DFT results

compound, space group, case, experimental value, functional, remark, result
ordered Hf1.5Ti0.5Rh, P4/mmm, -, -, r²SCAN, -, cell volume per atom 17.9 Å³ per atom
RbO2Cl, Cmcm, +1% (001) biaxial strain, -, r²SCAN, -, cell volume per atom 20.3 Å³ per atom
IrGa2, Fm-3m, -, -, r²SCAN, -, ΔE_f -0.43 eV/atom
ordered Cd0.8Zn0.2Se0.2Te0.8, I-4m2, -2.25% (001) biaxial strain, -, HSE06, -, relative change in the (001) interplanar spacing 2.805 %
LiTiPtGa, F-43m, -, -, PBEsol, -, ΔE_f -0.81 eV/atom
ordered Ga0.25Al0.75N, P-43m, under 10 GPa, "Ga0.25Al0.75N (alloy, wurtzite, P63mc): band gap 5.25 eV (film, 300 K, deep-UV photoluminescence)", MVS, -, computed lowest direct bandgap 4.104 eV
iodine trichloride (ICl3), P-1, -, -, HSE06+D3, -, computed band gap 2.92 eV
Sr2H2BrI, P4mm, -, -, HSE06, without LO-TO splitting, ω_max(Γ) 920 cm-1
MgSiO3 post-perovskite, Cmcm, +2% uniaxial strain along [010], -, PET-OMat-S+D3(BJ) (machine-learned potential), -, E_strained − E_unstrained 3.980 meV atom⁻¹; uniaxial tensile stress (negative in compression) 7.707 GPa
Sr2TaNO3, Cmcm, -2.4% (010) biaxial strain, -, PBEsol, -, computed band gap 0.84 eV
Cu2CdSiSe2Te2, C2, -, -, r²SCAN, -, cell volume per atom 25.1 Å³ per atom
MoSSe, Cm, -, -, BEEF-vdW, -, cell volume per atom 20.9 Å³ per atom
Pd3Zn, Pmmm, -, -, r²SCAN+SOC, -, cell volume per atom 14.5 Å³ per atom
MoPt5, Cmmm, -, -, EAM (force field), -, cell volume per atom 15.2 Å³ per atom
Bi3O4Br, P4/mmm, -, -, SevenNet-0 (machine-learned potential), -, Voigt–Reuss–Hill shear modulus 20.19 GPa; Hill Young's modulus E_H 53.62 GPa; C11 114.5 GPa; C12 72.62 GPa; C13 22.05 GPa; C33 58.21 GPa
MgLaScCd, F-43m, +1% uniaxial strain along [100], -, PBEsol, -, density of states within about 0.2 eV of the Fermi energy 1.221 states/eV per atom; ⟨v_F⟩ 2.437 10⁵ m/s; E_strained − E_unstrained 0.395 meV atom⁻¹; uniaxial tensile stress (negative in compression) 0.515 GPa